Bi2SbGaS6 [R3m] (at 3 GPa) was studied in HSE06+D3(BJ), where its volume equals 21.3 Å³/atom.
Within PBEsol, chalcopyrite copper aluminium ditelluride is found to have a volume of 26.9 Å³/atom.
Within HSE06, Ni3Te4 [R-3m] (at 20 GPa) is found to have a volume of 16.9 Å³/atom.
VPtSe3Te [Cm] (+1% biaxial strain in the (100) plane) was studied in r²SCAN+D3(BJ), where its volume equals 22.3 Å³/atom.
Within r2SCAN, TlSeS [P21/c] is found to have a volume of 29.7 Å³/atom.
ε-dititanium nitride (biaxial ε∥ = -1.2%, (110) plane) was studied in GFN1-xTB (tight binding), where its volume equals 12.2 Å³/atom. As measured, unstrained Ti2N (P42/mnm) has a volume of 12.37 Å³/atom (diffraction).
Sc3Ir2Hg3 [P-62m] was studied in r²SCAN+SOC, where its volume equals 19.2 Å³/atom.
Li4Co3IrTe8 [R-3m] was studied in PBEsol, where its volume equals 25.2 Å³/atom.
ordered In4.5Ga0.5Pb [P4/mmm] was studied in r2SCAN, where its volume equals 26.8 Å³/atom.
Within PBEsol, HfCrRuAl [F-43m] (biaxial ε∥ = +1.6%, (111) plane) is found to have a volume of 15.4 Å³/atom.
Pd4Si [P4/nmm] was studied in PBEsol, where its volume equals 14.8 Å³/atom.
Ba2Pt2Pd2Sb3 [I-4m2] was studied in r²SCAN+D3(BJ)-ATM, where its volume equals 25.3 Å³/atom.